Formula; Space group; Case; Theory; Remark; Result; lab value
orthorhombic Co2Ni3Al3; Amm2, No. 38; at 10 GPa; SevenNet-0 (machine-learned potential); doubtful: it relaxed to a cell whose proportions differ from the given one's by over 8%; volume 11.0 Å³/atom; -
trigonal ZrMo2O8; P-3m1, No. 164; +2% [1-100] uniaxial strain, lateral dimensions fixed; HSE06+D3; -; calculated band gap 4.70 eV; -
monoclinic ordered Ag2Sn0.5Si0.5S3; Cm, No. 8; [100], [010] shear strain component = +3%; DFT (PBEsol); -; "density of states within about 0.4 eV of the Fermi level 0.126 states/eV per atom; energy relative to the unstrained cell 1.116 meV/atom; shear stress 0.541 GPa"; -
orthorhombic ordered NiAl0.5In0.5; Pmma, No. 51; -; HSE06 hybrid DFT; -; density of states within about 0.4 eV of the Fermi level 0.323 states/eV per atom; -
RbLiGeF6; P312; -; DFT (PBEsol); -; electron effective mass 0.71 m_e; -
Pt7Al; Fm-3m; +2% uniaxial strain along [111]; HSE06 hybrid DFT; -; calculated band gap 0.00 eV; -
triclinic C8H6N2O2S4; P-1, No. 2; at 3 GPa; r2SCAN+D3(BJ); -; electron effective mass 0.61 m_e; -
triclinic C19H14F6N2; P-1, No. 2; at 1.5 GPa; HSE06+D3; doubtful; hole mass (harmonic mean over directions) 3.976 m_e; -
tetragonal Nb5Te2; I4/mmm, No. 139; -; rVV10; -; bulk modulus 71 GPa; -
B19 TiAu; -; -1.5% [010] uniaxial strain; LDA (VWN); -; "density of states within about 0.2 eV of the Fermi level 1.234 states/eV per atom; mean Fermi velocity 2.633 10⁵ m/s; spin polarisation near the Fermi level 1.18 %; largest spin moment on one atom 0.309 μB"; unstrained TiAu (orthorhombic Pmma): ordered moment 0.15 μB (for Ti, neutron diffraction)
tetragonal BaCu2O2; I41/amd, No. 141; +1% [001] uniaxial strain; HSE06 hybrid DFT; -; "lattice constant a 5.731 Å; lattice constant c 10.16 Å; density 5.897 g/cm³; mean distance to the nearest neighbour 2.005 Å; shortest distance from Cu to its first shell of neighbours 1.844 Å; longest distance from Cu to its first shell of neighbours 1.844 Å"; unstrained BaCu2O2 (I41/amd): a = 5.722, c = 10.064 Å (diffraction)
rhombohedral Ag2CuAl4; R-3m, No. 166; lattice fixed to that of Ni2CuAl4; r2SCAN meta-GGA; -; density of states within about 0.2 eV of the Fermi level 0.147 states/eV per atom; -
monoclinic Pt3Si; C2/m, No. 12; (100) plane strained biaxially by -1%; r2SCAN+D3(BJ)-ATM; -; "density of states within about 0.2 eV of the Fermi level 0.189 states/eV per atom; energy relative to the unstrained cell 2.952 meV/atom; mean in-plane stress, positive in tension -3.199 GPa"; -
rhombohedral ordered In0.4Ga0.6P0.8Sb0.2; R3m, No. 160; -; r2SCAN+rVV10; doubtful: it includes the strain energy of another functional's geometry; formation energy -0.32 eV/atom; -
orthorhombic HfSiO4; Cmmm, No. 65; -; DFT-LDA; -; volume 9.8 Å³/atom; HfSiO4 (I41/amd): volume 10.73 Å³/atom (diffraction)
orthorhombic ordered TaW0.25Mo0.75; Pmmm, No. 47; -; DFT (PBEsol); -; density of states within about 0.4 eV of the Fermi level 0.745 states/eV per atom; -